Computed values

Ge4Sn (C2/m) was studied in rev-vdW-DF2, where its density of electronic states g(E) within roughly 0.4 eV on either side of the Fermi level equals 0.067 states/eV per atom.

Within r2SCAN, Sn3HgTe3Se (Amm2) is found to have a formation energy of -0.25 eV/atom.

ScInO3 (R3c) was studied in PBEsol, where its calculated band gap equals 2.81 eV.

ZrHfFe2Mn2Si4 (C222) (+1.8% shear strain between [010] and [001]) was studied in r2SCAN, where its mean nearest-neighbor separation equals 2.427 Å, its shortest Si–X distance (X in the first shell) equals 2.300 Å and its longest Si–neighbour distance in the first coordination sphere equals 2.372 Å.

Within PET-OMat-S (machine-learned potential), AgFeSb (P4/nmm) is found to have a formation energy of 0.13 eV/atom.

Within GAM, Ni2CoPt6Zn3 (C2/m) is found to have a cell volume per atom of 14.2 Å³/atom.

InMn (P4/mmm) was studied in HSE06, where its density of electronic states g(E) within roughly 0.2 eV on either side of the Fermi level equals 0.304 states/eV per atom, its spin polarization P close to the Fermi level equals -2.16 % and its largest single-site spin moment (m_max) equals 4.476 μB.

Cd3SSeTe (Imm2) was studied in r2SCAN (remark: without LO-TO splitting), where its highest-frequency Γ mode without LO–TO splitting equals 243 cm-1.

dizirconium silicide (I4/mcm) was studied in PBEsol (remark: without LO-TO splitting), where its highest-frequency Γ mode without LO–TO splitting equals 341 cm-1.

Within r²SCAN+D3(BJ), zinc telluride (+4.5% shear strain between [110] and [001]) is found to have a total energy per atom referenced to zero strain of 6.214 meV per atom and a shear stress τ of 1.596 GPa.

V3O4 (I4/mmm) was studied in HSE06 (remark: doubtful), where its largest single-site spin moment (m_max) equals 2.062 μB.

Within HISS, GaNi2Co (P4/mmm) (remark: doubtful: the cell isn't fully relaxed) is found to have a cell volume per atom of 11.7 Å³/atom.

Within HSE06, BaGa2O4 (I41/a) (remark: without LO-TO splitting) is found to have a highest-frequency Γ mode without LO–TO splitting of 677 cm-1.

Hf2Ru3Ni (R-3m) was studied in r2SCAN, where its cell volume per atom equals 15.5 Å³/atom.

Within LDA, Ag2HgSiSeTe3 (Cm) is found to have a cell volume per atom of 28.0 Å³/atom.

NbNi2 (P6/mmm) (on the lattice of MoNi2) was studied in r2SCAN, where its mean nearest-neighbor separation equals 2.404 Å and its avg. NN distance at the Nb site (14 neighbors) equals 2.643 Å.

Cu2ZnSiS4 (Pmn21) was studied in LMBJ, where its calculated direct gap Eg,dir equals 2.131 eV. In the lab, it shows a smallest direct gap of 3.48 eV (wurtz-stannite, single crystal, E parallel to c, extrapolated to 0 K, piezoreflectance).

Within SCAN, potassium fluoride (Fm-3m) is found to have a cell volume per atom of 18.6 Å³/atom. When it is measured, the volume is 19.11 Å³/atom (diffraction).

SrLiP (R-3m) was studied in r2SCAN, where its direction-averaged hole mass mh (harmonic mean) equals 0.830 m₀.

hcp iron (P6_3/mmc) (+1.5% biaxial strain in the (11-20) plane) was studied in LDA, where its density of electronic states g(E) within roughly 0.2 eV on either side of the Fermi level equals 1.178 states/eV per atom, its ⟨vF⟩ equals 3.840 10⁵ m/s, its total energy per atom referenced to zero strain equals 9.640 meV per atom and its mean in-plane stress (negative in compression) equals 10.56 GPa.

Within PBEsol, Zn3MgS4 (Amm2) is found to have a formation energy of -0.96 eV/atom.

Bi2Se2Te (R3m) was studied in B1WC, where its calculated direct gap Eg,dir equals 0.863 eV. In experiments on Bi2Se2Te (alloy, R-3m), the band gap is 0.25 eV (ARPES at 10-80 K).

Sn2RuMn5Sc4 (C2/m) was studied in PET-OMat-S (machine-learned potential), where its Voigt–Reuss–Hill shear modulus equals 34.22 GPa, its modulus of elasticity (Hill average) equals 83.37 GPa, its maximum zone-centre phonon frequency ω_max of the modelled cell equals 235.6 cm-1, its enthalpy of mixing ΔH_mix from the P-3m1 end members Sc2Ru3Sn and Sc2Mn3Sn equals -11.61 meV per atom, its νH equals 0.218 and its polycrystalline P-wave velocity equals 3.825 km s⁻¹.

PtZr6Sb2 (P-62m) was studied in HSE06, where its density of electronic states g(E) within roughly 0.2 eV on either side of the Fermi level equals 0.484 states/eV per atom.

Sr2Ca2Bi2S (I4/mmm) (-4.5% uniaxial strain along [001]) was studied in mBJ, where its calculated band gap equals 0.99 eV.

ZnCd2SeTeS (Cc) was studied in HSE06, where its formation energy equals -0.73 eV/atom.

Within PBEsol, MgSr5S6 (C2/m) (+1.2% uniaxial strain along [010]) is found to have a total energy per atom referenced to zero strain of 0.857 meV per atom and a uniaxial tensile stress (negative in compression) of 0.910 GPa.

Within rev-vdW-DF2, ScBiSe3 (P21/m) is found to have a calculated band gap of 0.86 eV.

Within HISS, PbMgC2O6 (R-3) (on the lattice of BaMgC2O6) (remark: without LO-TO splitting) is found to have a highest-frequency Γ mode without LO–TO splitting of 1501 cm-1.

Within r2SCAN, wolframite-type indium niobate (at 8 GPa) is found to have a lowest q = 0 optical phonon frequency ν_opt (minus sign if imaginary) of 122.4 cm-1.

Within HSE06, Rh6Os3Nb2Ta (C2/m) is found to have a calculated band gap of 0.00 eV.

InAuPd2 (P4/mmm) was studied in revTPSS, where its cell volume per atom equals 16.3 Å³/atom.